{"formula": "SbOF", "sg": "P21/c", "xc": "PBE+D3(BJ)", "density [g/cm³]": 5.544, "mean distance to the nearest neighbour [Å]": 2.075, "lattice constant a [Å]": 5.559, "β of the conventional cell [°]": 95.98, "shortest distance from Sb to another atom [Å]": 2.049}
{"formula": "spinel CdLu2S4", "case": "on the lattice of MgLu2S4", "xc": "HSE06@PBE", "theoretical band gap [eV]": 2.09, "observed": "unstrained CdLu2S4 (Fd-3m): band gap 2.5 eV (powder, 300 K, optical)"}